## beta-sodium disulfide (space group P6_3/mmc, hexagonal), (11-20) facet, 11.3 Å film
DFT (PBE) results
EA: 2.95 eV

## δ-hafnium nitride, fluorine dopant on a nitrogen site, 1 in 16
r2SCAN meta-GGA results
substitutional energy: 1.39 eV

## MgO3Zn2 (space group Cm, monoclinic), nickel dopant on a zinc site (site 2 of 4), 1 in 12
DFT (PBE) results
unit-cell parameter a: 11.91 angstrom
lattice parameter b: 3.286 angstrom
lattice parameter c: 7.737 angstrom
average bond length at the dopant site (4 nearest neighbors): 1.997 angstrom
change in cell volume per atom: -0.117 %

## beta-silicon nitride (space group P6_3/m, hexagonal), (0001) facet, 4.4 Å film
HSE06 hybrid DFT results
calculated smallest valence-to-conduction band gap at the same k-point: 2.671 eV
measured: bulk Si3N4 (c (cubic), Fd-3m): band gap = 4.8 eV

## Mo3B (space group Cmcm), O substituting for B, 1 in 6
optB88-vdW results
DOS within ~0.4 eV of E_F: 0.683 states/eV per atom

## Cs2GeCl6 (cesium hexachlorogermanate) (space group Fm-3m, cubic)
HSE06 hybrid DFT results
calculated band gap E_g: 3.52 eV

## chalcopyrite BCuS2
PBE+D3 results
calculated largest energy gap near the Fermi level: 1.790 eV
calculated HOMO-LUMO gap: 1.790 eV
measured: optical gap = 3.61 eV (at an unstated temperature, by diffuse reflectance, on a powder)

## MgZnSn2O6 (space group R3)
DFT (PBE) results
transverse elastic wave velocity in the polycrystal: 3.270 km s⁻¹
Debye temperature from elastic constants: 478.1 K

## Si4H, sheet, with F for the outermost H
r2SCAN meta-GGA results
EA: 5.72 eV

## ordered Na0.5Li0.5TaO3 (space group R3, rhombohedral)
DFT (PBE) results
volume per atom: 11.7 Å3/atom

## AlGaIn4N6 (space group Cm, monoclinic)
DFT (PBEsol) results
CBM effective mass: 0.08 m_e

## Pb2S2SeSn (space group Cm, monoclinic), (010) facet, 4.3 Å film
DFT (PBE) results
surface formation energy: 0.14 J m⁻²